Benchmark for Mg3MnNi2 (Fd-3m)

### Lattice constant a
| source | value | notes |
|---|---|---|
| expt. | 11.56 Å | Ti2Ni type, powder, X-ray and neutron diffraction |
| expt. | 11.484 Å | X-ray powder diffraction |
| DFT-PBE | 11.45 Å | calculated |
| DFT-PBEsol | 11.33 Å | calculated |